First-principles data

Q: What does r²SCAN+D4 give for In2GaSb2As (010) in Cm (thickness t = 4.5 Å)?
A: The ionization potential is 5.15 eV.

Q: What does HSE06@PBE give for Cd2PI (11-20) in P3m1 (thickness t = 6.5 Å)?
A: The ionization potential is 5.83 eV.

Task: estimate the LDA result for the (100) surface of ZrO2 in Pca21 (10.5 Å film).
Answer: ionization potential 7.61 eV

Task: estimate the r²SCAN+D3(BJ) result for the (11-20) surface of NaSnN in P63mc (8.3 Å film).
Answer: ionization potential 3.55 eV

Task: estimate the PBEsol+D3(BJ) result for zincblende InP (110) in F-43m (thickness t = 16.6 Å).
Answer: ionization potential 5.18 eV
Experimentally, it has an ionisation energy of 5.85 eV ((110) face, photoemission).

Q: What does HSE03 give for the (100) surface of ZrTiO4 in I-4m2 (7.8 Å film)?
A: The ionization potential is 7.68 eV.

Q: What does GGA-PBEsol give for a two-dimensional crystal of Sn2Pt2Se7S (remark: doubtful)?
A: The ionization potential is 5.50 eV.

Q: What does GGA-PBEsol give for sphalerite ZnTe (110) (thickness t = 10.9 Å)?
A: The ionization potential is 5.23 eV.
As measured, it has an ionisation energy of 5.76 eV ((110) face).

Task: estimate the revPBE result for β-Ga2O3 (001) (thickness t = 11.3 Å).
Answer: ionization potential 6.72 eV

Q: What does GGA-PBEsol give for hexagonal-diamond Ge (0001) in P63/mmc (film thickness: 10.1 Å, termination: H)?
A: The ionization potential is 4.29 eV.

Q: What does GGA-PBE give for the (110) surface of HfSiO4 in F-43m (11.6 Å film)?
A: The ionization potential is 5.52 eV.

Q: What does GGA-PBEsol give for a two-dimensional crystal of HfSSe (remark: doubtful)?
A: The ionization potential is 5.86 eV.

Q: What does r²SCAN+rVV10 give for a two-dimensional crystal of Sn4S7Se in Cm (1-layer slab) (remark: doubtful)?
A: The ionization potential is 6.69 eV.

Q: What does HSE give for baddeleyite-type TiO2 (001) (thickness t = 9.9 Å)?
A: The ionization potential is 8.69 eV.
In experiments on TiO2 (P42/mnm), the ionisation energy is 7.36 eV (single crystal, (001) face, photoelectron spectroscopy).

Q: What does HSE06@PBE give for ZrS2 (001) in P21/c (thickness t = 12.4 Å)?
A: The ionization potential is 5.93 eV.
When ZrS2 (P-3m1) is measured, the ionisation energy is 6.9 eV (single crystal, (001) face, photoemission threshold).

Task: estimate the r²SCAN result for the (11-20) surface of wurtzite AlAs in P63mc (16.0 Å film).
Answer: ionization potential 5.62 eV
In the lab, AlAs (F-43m) shows an ionisation energy of 6 eV.

Q: What does GGA-PBEsol give for a two-dimensional crystal of WPCl (remark: doubtful)?
A: The ionization potential is 6.42 eV.

Q: What does r²SCAN+D3(BJ)-ATM give for a (001)-oriented film of ZrSiO4 (thickness ≈ 13 Å, Se substituted for the outermost O)?
A: The ionization potential is 4.99 eV.

Task: estimate the GGA-PBE result for the (110) surface of zircon-type ScPO4 in I41/amd (7.1 Å film).
Answer: ionization potential 7.79 eV

Task: estimate the r²SCAN+rVV10 result for the (010) surface of Al4P2AsSb in Cm (10.1 Å film).
Answer: ionization potential 5.49 eV

Q: What does GGA-PBEsol give for PtPdTe4 (001) in P21/c (thickness t = 6.6 Å)?
A: The ionization potential is 4.85 eV.

Q: What does GGA-PBE give for a sheet of In8Se4TeS3?
A: The ionization potential is 5.95 eV.

Task: estimate the GGA-PBEsol result for the (11-20) surface of LiScTe2 in R3m (6.9 Å film).
Answer: ionization potential 5.24 eV

Q: What does GGA-PBE give for a (110) film of SrS (about 8 Å thick, with Sn for the outermost Sr)?
A: The ionization potential is 5.18 eV.